Calculated properties

Mn₂InP₂ (Cmmm) (on the lattice of Mn2InB2) was studied in DFT-r2SCAN, where its theoretical band gap equals 0.00 eV. Ta₂NbSiC₄ (P3m1) was studied in SCAN, where its theoretical band gap equals 0.00 eV. Within PBE0, Cs₂ThBr₅I (I4mm) (+1.6% uniaxial strain along [100]) is found to have a theoretical band gap of 5.58 eV. Within SG4, LaPt4Al3 (R-3m) is found to have a theoretical band gap of 0.00 eV. Sr₂TiNbO₆ (I4/m) (+3% uniaxial strain along [110], other dimensions held) was studied in DFT-r2SCAN, where its theoretical band gap equals 0.00 eV. Within HSE12s, In₂Ga₂P₃As (P4̄m2) is found to have a theoretical band gap of 1.54 eV. ZnAg₃Zr₄Bi₄ (I4mm) (on the lattice of Mg3ZnZr4Bi4) was studied in DFT-HSE06, where its theoretical band gap equals 0.00 eV. Cs2InGaH4 (Amm2) was studied in HISS, where its theoretical band gap equals 1.62 eV. Within DSH, CsK₂I₃ (P3̄m1) (on the lattice of RbK2I3) is found to have a theoretical band gap of 6.60 eV. Experiment gives LiO (P63/mmc) an optical gap of 3.0 eV (powder, 295 K, UV/Vis diffuse reflectance). Within DSH, LiO (Immm) is found to have a theoretical band gap of 6.94 eV. Within DFT-HSE06, GaAl₂P₃ (I4̄m2) (-1.2% uniaxial strain along [001]) is found to have a theoretical band gap of 2.19 eV. HfTe₂ (P6₃mc) (at 1.5 GPa) was studied in N12, where its theoretical band gap equals 0.00 eV.